hexagonal FeNiGe: theory against experiment

Lattice constant a. Experiment gives 4.016 Å (MnGeNi type, hexagonal). Calculations give 4.081 Å with GGA-PBE.

Lattice constant c. In the lab it is 5.082 Å (MnGeNi type, hexagonal), 5.08 Å (powder XRD) and 5.085 Å (300 K, powder X-ray diffraction). Calculations give 5.103 Å with GGA-PBE.